YBa₂Cu₃O₇ (space group Pmmm, #47) by MACE-MPA-0 (machine-learned potential) => atomic volume 13.8 Å^3/atom [measured: volume = 13.24 Å³/atom (diffraction)]
Ta2HfN3 (space group P-6m2) by LAK => atomic volume 11.4 Å^3/atom
MnCoSn₂O₆ (space group R3, #146), -1.5% (0001) biaxial strain by DFT-PBE (remark: not the ground state) => atomic volume 11.8 Å^3/atom
Sc2In3AlN6 (space group Pm), -1% uniaxial strain along [100] by DFT-r2SCAN => atomic volume 11.5 Å^3/atom
Hf₂CN (space group P4/mmm, #123) by PET-OMat-S (machine-learned potential) => atomic volume 12.1 Å^3/atom
cubic Ag2O (space group Pn-3m), -1.5% biaxial strain in the (001) plane by SCAN => atomic volume 17.6 Å^3/atom [measured: unstrained Ag2O (Pn-3m): volume = 17.50 Å³/atom (diffraction)]
InSc₅Al₂N₈ (space group I-4m2, #119) by DFT-PBEsol => atomic volume 13.4 Å^3/atom
NaBaZrNbO6 (space group F-43m) by DFT (LDA) => atomic volume 13.3 Å^3/atom
Ni₂Ge (space group P6₃/mmc, #194) by DFT-PBEsol => atomic volume 11.5 Å^3/atom
CoPt (space group Pm-3m, #221) by PET-OMat-S (machine-learned potential) => atomic volume 13.6 Å^3/atom [measured: CoPt (P4/mmm): volume = 13.34 Å³/atom (diffraction)]
cubic K₂SnCl₆ (space group Fm-3m, #225), +2.25% (001) biaxial strain by DFT-PBE => atomic volume 30.4 Å^3/atom [measured: unstrained K2SnCl6 (Fm-3m): volume = 27.64 Å³/atom (diffraction)]
Pb₄SnSe₅ (space group I4/mmm, #139), +1.6% (001) biaxial strain by GFN1-xTB (tight binding) => atomic volume 26.0 Å^3/atom